Simulation summary

At the LDA level, BiPbO₂Cl in Cmcm, No. 63 shows a volume per atom of 18.4 Å³/atom. In experiments on it, the volume is 19.49 Å³/atom (diffraction).